Simulation summary

HoNi2B (Pnma) | DFT-r2SCAN | r2SCAN resistivity of a square wire of width 8 nm at 300 K: 94.2 μΩ-cm
BaMgF4 (Cmc21) | Boltzmann equation in r²SCAN | coherence fraction κC/(κP + κC) at 300 K from r2SCAN BTE calculations: 26.00 % | ratio of κL in the most conductive direction to that in the least conductive at 300 K (Boltzmann transport, r²SCAN): 1.58 | smallest principal value of the lattice thermal conductivity tensor at 300 K from the Boltzmann transport equation with r²SCAN: 1.26 W/m·K | mean fractional phonon linewidth at T = 300 K from r²SCAN Boltzmann transport calculations: 6.00 % | r²SCAN-calculated mean κph at 300 K: 1.69 W/m·K
cubic BAs (F-43m) | DFT-r2SCAN | total (electronic + ionic) dielectric constant: 9.4
orthorhombic CaSrSi (Pnma) | optB86b-vdW | formation enthalpy: -0.52 eV/atom
rhombohedral DyTlTe₂ (R3̄m), temperature: 300 | DFT-HSE06 | lattice thermal conductivity (LTC) along the highest-LTC direction, HSE06-BTE, 300 K: 0.90 W/m·K | HSE06-BTE average κ_lat at 300 K with no isotope scattering: 0.81 W/m·K | 4ph share of the total scattering rate of heat-carrying phonons at 300 K (HSE06 phonon BTE): 22.0 % | phonon mean free path at which the normalized cumulative κL reaches 0.5 (BTE with HSE06, T = 300 K): 8.9 nm | lattice contribution to the a-axis thermal conductivity at 300 K (HSE06 + BTE): 0.90 W/m·K | HSE06 phonon thermal conductivity in the b direction at 300 K from Boltzmann transport theory: 0.90 W/m·K
tetragonal Al₃AgAs₂Te₂ (P4̄m2) | r²SCANh (remark: without LO-TO splitting) | top zone-centre optical mode: 383 1/cm
Ag2HgSiTe3Se (Cm) | ensemble Monte Carlo (on r²SCAN's valleys corrected by HSE06) (remark: with imaginary phonons left out) | v_drift (electrons, F = 20 kV/cm): 0.684 10⁷ cm/s
orthorhombic BiAg₂O₃ (Pnn2) | DFT-r2SCAN | mean atomic volume: 15.2 Å3/atom; vs expt.: volume = 15.10 Å³/atom (diffraction)
monoclinic VSc₂O₄ (C2/m) | r²SCAN+U | mean atomic volume: 11.8 Å3/atom
monoclinic MoCa₃O₆ (P2₁/c) | r²SCAN+rVV10 | formation enthalpy: -3.00 eV/atom
tetragonal ZnBeSi₂P₄ (I4̄) | r²SCAN+rVV10 | calculated Kane energy at the minimum direct band gap: 0.00 eV
monoclinic FePSe (P2₁/c) | DFT-r2SCAN | modulus of rigidity: 127 GPa | E: 297 GPa